Calculated properties

formula & space group & system & experiment & functional & remark & result \\
\hline
Si4 W3 & I4/mmm & - & - & PET-OMat-S (machine-learned potential) & - & enthalpy of formation -0.30 eV/atom \\
Cu1 Sb1 Sn1 & P4/nmm & - & - & DFT-PBEsol & - & atomic volume 22.4 Å3/atom \\
Nb2Sn & Cmmm & - & - & HISS+SOC & - & atomic volume 18.7 Å3/atom \\
HfTeH2 & R-3m & on the lattice of HfSeH2 & - & PET-OMAD-S+D3(BJ) (machine-learned potential) & without LO-TO splitting & highest-frequency Γ mode without LO–TO splitting 1420 cm^-1 \\
Ag1 Mg2 Y3 & P4/mmm & - & - & PET-OMat-S (machine-learned potential) & - & VRH shear modulus G 23.49 GPa; Hill-averaged Young's modulus 60.17 GPa; C11 67.86 GPa; C12 38.42 GPa; C13 36.77 GPa; C33 55.21 GPa \\
K4Se3S & P3m1 & - & - & MACE-MPA-0 (machine-learned potential) & - & atomic volume 34.9 Å3/atom \\
Sr4As & Pm-3m & - & - & DFT-r2SCAN & - & atomic volume 47.6 Å3/atom \\
Ba5 S1 Se1 Te3 & Cm & shear strain of +5.4% between the [001] and [010] directions & - & DSH & - & calculated VBM–CBM gap 2.70 eV \\
Pd3 Si1 & Pm-3m & - & - & DFT (LDA) & - & mean density of states in a window of roughly ±0.2 eV centred on EF 0.282 states/eV per atom; mean magnitude of the group velocity on the Fermi surface 2.431 10⁵ m/s; VRH shear modulus G 78.46 GPa; Hill-averaged Young's modulus 210.9 GPa; C11 300.0 GPa; C12 188.6 GPa \\
NbWRu6Si4 & I4/mmm & -0.5% uniaxial strain along [001] & - & DFT-HSE06 & - & atomic volume 13.0 Å3/atom \\
Y2RhAuAl4 & Amm2 & - & - & PET-OMAD-S (machine-learned potential) & - & bulk modulus K 95 GPa \\
Ag2 Cs1 Li1 Te2 & P-3m1 & - & - & DD-r²SCANH & - & calculated VBM–CBM gap 1.70 eV \\
Cu2 In2 S1 Te3 & C2 & - & - & DFT-PBEsol & - & VRH shear modulus G 21.88 GPa; Hill-averaged Young's modulus 58.06 GPa; highest Γ-point phonon frequency of the simulation cell 293.5 cm^-1; Voigt-Reuss-Hill Poisson ratio ν_VRH 0.327; longitudinal wave speed cL in a polycrystal 3.793 km s⁻¹; isotropic aggregate VS 1.924 km s⁻¹ \\
fcc copper & - & uniaxially strained by +2% along [110] & unstrained Cu (Fm-3m): volume = 11.50 Å³/atom (diffraction) & r²SCAN+D3(BJ) & - & atomic volume 11.2 Å3/atom \\
Cd1 Mg4 O6 Zn1 & P-3m1 & uniaxially strained by -2.4% along [0001] & - & DFT (LDA) & - & calculated smallest direct gap 2.402 eV \\
Ba2AgCuTe2F2 & P-4m2 & - & - & r²SCAN+D3(BJ)-ATM & - & electron effective mass 0.34 m0 \\
ordered Ga0.4Al0.6As & Imm2 & - & - & DFT (LDA) & - & atomic volume 22.4 Å3/atom \\
Ag1 Ba2 Cu1 Mg2 & Imma & - & - & DFT-r2SCAN & - & average nearest-neighbor distance around Ag (CN = 4) 2.870 Å \\
TiMoCu2 & Imm2 & on the lattice of TiMoAl2 & - & PBEsol+DMFT & - & largest paramagnetic-state d-shell local moment at long times 0.406 Bohr magnetons; maximum short-time (τ = 0) d-shell moment 1.885 Bohr magnetons; quasi-particle mass in units of the bare band mass 1.238 \\
C1 Ge3 & P-3m1 & - & - & DFT-r2SCAN & without LO-TO splitting & highest-frequency Γ mode without LO–TO splitting 632 cm^-1 \\
ordered In0.375Ga0.625As & P3m1 & - & - & OFR2 & - & calculated VBM–CBM gap 0.00 eV \\
Ge1 Ir2 Ni2 Si1 & P4mm & - & - & DFT-HSE06 & without LO-TO splitting & highest-frequency Γ mode without LO–TO splitting 435 cm^-1 \\
Ca2 Pb1 Se4 Sr1 & P2/m & - & - & PET-MAD-S 1.6 (machine-learned potential) & - & atomic volume 28.2 Å3/atom \\
VGeP & I4mm & - & - & DFT (LDA) & - & lowest zone-center optical phonon frequency (negative if imaginary) 189.2 cm^-1 \\